## strontium (Im-3m)
WC results
mean atomic volume: 49 Å³ per atom
measured: Sr (Fm-3m): volume = 56.32 Å³/atom (diffraction)

## Ba2LaTaO6 (R-3), Cr substituting for Ta, 1 in 4
DFT-r2SCAN results
net spin magnetisation per cell: 1 μB
maximum atom-resolved spin moment: 0.982 μB

## CaMnFeC2 (Fdd2)
PET-OMat-S (machine-learned potential) results
mean atomic volume: 11 Å³ per atom

## CsH4MnO2F4 (C2/c)
DFT-r2SCAN results
remark: doubtful
calculated largest energy gap near the Fermi level: 1.617 eV

## Mg14GaSn (Amm2), neutral Mg interstitial, 32-atom cell
mBEEF results
density of states N(E) averaged over approximately EF ± 0.4 eV: 0.375 states/eV per atom

## TiMoN2 (P-3m1)
DFT-PBEsol results
mean atomic volume: 10 Å³ per atom

## Mg2Zn3STe4(11-20) (R3m), slab thickness = 6.4 Å
DFT-r2SCAN results
mean nearest-neighbour (NN) spacing: 2.539 Å
vertical distance between the film's topmost and bottommost nuclei: 4.954 Å
shortest interatomic distance: 2.361 Å

## Cs2CaCd2Te4 (P-1), Ba replacing Cs (BaCs), on 1 of 8 sublattice sites
DFT (LDA) results
calculated largest energy gap near the Fermi level: 1.200 eV
calculated electronic gap between occupied and empty levels: 0.000 eV